DFT results

| Crystal | Symmetry | System | Theory | Remark | Result | experimental value |
|---|---|---|---|---|---|---|
| α-Zr | P63/mmc | (0001) surface plane, slab thickness = 15.4 Å | PBEsol+SOC | - | N(E) within ~0.2 eV of EF 1.302 states/eV per atom | - |
| alpha-AgF2 | Pbca | sheet, 1 layer | PBE+rVV10L | - | N(E) within ~0.2 eV of EF 0.866 states/eV per atom | - |
| C14 Laves phase Li2Ca | - | (10-10) surface plane, slab thickness = 5.3 Å | DFT-PBEsol | - | N(E) within ~0.2 eV of EF 0.781 states/eV per atom | - |
| monoclinic VRuO4 | P21/c | (010) surface plane, slab thickness = 7.2 Å | DFT-PBEsol | - | N(E) within ~0.2 eV of EF 0.704 states/eV per atom | - |
| orthorhombic Ni2Ge | - | (010) surface plane, slab thickness = 5.8 Å | DFT-r2SCAN | - | N(E) within ~0.2 eV of EF 0.713 states/eV per atom | - |
| B32 TlNa | - | (001) surface plane, slab thickness = 7.5 Å | DFT-PBEsol | doubtful | N(E) within ~0.2 eV of EF 0.597 states/eV per atom | - |
| tetragonal AlTh2 | I4/mcm | (101) surface plane, slab thickness = 6.7 Å | DFT-PBEsol | - | N(E) within ~0.2 eV of EF 1.421 states/eV per atom | - |
| CaMn2Ge2 | I4/mmm | - | DFT-PBE | - | N(E) within ~0.2 eV of EF 0.525 states/eV per atom; spin polarization near the Fermi level -30.74 %; largest local spin magnetic moment μ_spin 2.345 μB | ordered moment = 2.7 μB (for Mn, 2 K, neutron diffraction) |
| TiAl2 | Cmcm | (001) surface, 7.5 Å film | DFT-PBEsol | - | N(E) within ~0.2 eV of EF 0.832 states/eV per atom | - |
| orthorhombic AgMo4 | Fmmm | (010) surface plane, slab thickness = 6.6 Å | DFT-PBE | - | N(E) within ~0.2 eV of EF 0.936 states/eV per atom | - |
| monoclinic Ni2Pt2MoTi | Cm | (010) surface plane, slab thickness = 5.5 Å | DFT (LDA) | - | N(E) within ~0.2 eV of EF 0.943 states/eV per atom | - |
| rhombohedral WSiC2 | R3m | (11-20) surface plane, slab thickness = 9.3 Å | WC | - | N(E) within ~0.2 eV of EF 0.398 states/eV per atom | - |